Simulation summary

## Sc2GeN (space group No. 194)
HSE06 results
theoretical band gap: 0.00 eV

## (011)-oriented Ba2Ge2Se5 surface (space group No. 62)
r2SCAN+rVV10 results
ionization energy: 4.50 eV

## ZnIn2SiAs4 (space group No. 121)
r2SCAN+rVV10 results
density: 5.27 g/cm³
energy above competing phases: 27 meV/atom
cohesive energy: 3.29 eV/atom

## Cu8SiSe6 (space group No. 31)
HSE06 results
volume: 18.1 Å³ per atom
lab value: volume = 17.93 Å³/atom (diffraction)

## Li4Cu3Ni3Te2O16 (space group No. 5)
r²SCAN results
density: 5.18 g/cm³
energy above competing phases: 19 meV/atom
cohesive energy: 4.21 eV/atom

## ordered In0.5GaAl0.5O3 (space group No. 15)
r²SCAN results
remark: without LO-TO splitting
highest zone-center phonon: 764 cm⁻¹

## Pt5Cu (space group No. 12)
r²SCAN results
volume: 14.8 Å³ per atom

## YAl2 (space group No. 141)
r²SCAN results
magnetic moment: 0.00 μB per atom

## CaZrSb (space group No. 129)
r²SCAN results
bulk modulus: 64 GPa

## As2O3 (space group No. 4), Zn_i
r2SCAN+rVV10, against HSE06's band edges results
defect's donor level, below the conduction-band bottom: 2.70 eV
defect's deepest level, from the nearer band edge: 1.60 eV

## Ta8Zn (space group No. 139)
r²SCAN results
volume: 17.6 Å³ per atom

## LiBS2 (space group I-42d)
r2SCAN+rVV10 results
density: 2.33 g/cm³
energy above competing phases: -8 meV/atom
cohesive energy: 4.43 eV/atom

## GeNb2O6 (space group No. 15), Na_Ge
the study of a defect (r2SCAN, along one configuration coordinate) results
width of the defect's emission band at half its height, at 300 K: 0.60 eV
defect's Huang-Rhys factor: 13.3

## SrY2F8 (space group No. 12)
r²SCAN results
shear modulus: 27 GPa
Young's modulus: 73 GPa

## monoclinic Ga2O3
G0W0 from r2SCAN results
theoretical excess of the least direct gap over the band gap by G0W0, before the exciton: 0.08 eV

## In24Al8AsP31 (space group R3m)
r2SCANh results
theoretical band gap: 2.18 eV

## orthorhombic LaYO3 (space group Pnma), (110) surface
r²SCAN results
surface energy: 1.32 J/m²

## (100)-oriented AuAlSe2 surface (space group No. 84)
r2SCAN+rVV10 results
surface energy: 0.29 J/m²

## RbNaO (space group No. 129)
r2SCAN+rVV10 results
formation energy: -1.27 eV per atom

## (11-20)-oriented Ta4Fe3 surface (space group No. 191), slab: large
r²SCAN results
adsorption energy of F by r2SCAN: -2.224 eV

## CaNi2Ge2 (space group No. 139)
r²SCAN results
magnetic moment: 0.00 μB per atom

## zincblende MgS
r2SCAN+rVV10 results
density: 2.09 g/cm³
energy above competing phases: 56 meV/atom
cohesive energy: 4.08 eV/atom
lab value: MgS (Fm-3m): density = 2.66 g/cm³ (calculated from X-ray cell), cohesive energy = 739 kJ/mol (heats of formation)

## Sr3Ga2N4 (space group Pnna)
r2SCAN+rVV10 results
formation energy: -0.85 eV per atom

## BiGeTe3 (space group No. 162)
r2SCAN+rVV10 results
density-of-states mass of the electrons: 0.33 mₑ
density-of-states mass of the holes: 0.78 mₑ
electrons' least distance to the next band, among the states near their edge: 0.61 eV
electron mass in the lightest direction: 0.18 mₑ
electron mass in the heaviest direction: 0.22 mₑ
distance from the electrons' edge to the other spin's: 0.00 eV

## MgIrB (space group No. 62)
r2SCAN+rVV10 results
shear modulus: 85 GPa
Young's modulus: 221 GPa

## BaFe2(PO4)2 (space group No. 14)
r2SCAN+U results
formation energy: -2.51 eV per atom

## hexagonal GaP
PBEsol results
formation energy: -0.40 eV per atom
lab value: GaP (zincblende, F-43m): formation enthalpy = -102.5 kJ/mol (300 K)

## Ir7VN16 (space group No. 1)
r²SCAN results
density: 12.28 g/cm³
energy above competing phases: 350 meV/atom
cohesive energy: 5.22 eV/atom
states at Fermi level: 0.18 per eV per atom

## Ag2HgGeSe2S2 (space group No. 5)
r2SCAN+rVV10 results
formation energy: -0.25 eV per atom

## Mn2V3O8 (space group C2/m)
r²SCAN results
formation energy: -2.43 eV per atom

## (10-10)-oriented Ti4In2CN surface (space group No. 164)
r²SCAN results
surface energy: 1.71 J/m²

## FeIrO4 (space group No. 109)
r²SCAN results
magnetic moment: 0.00 μB per atom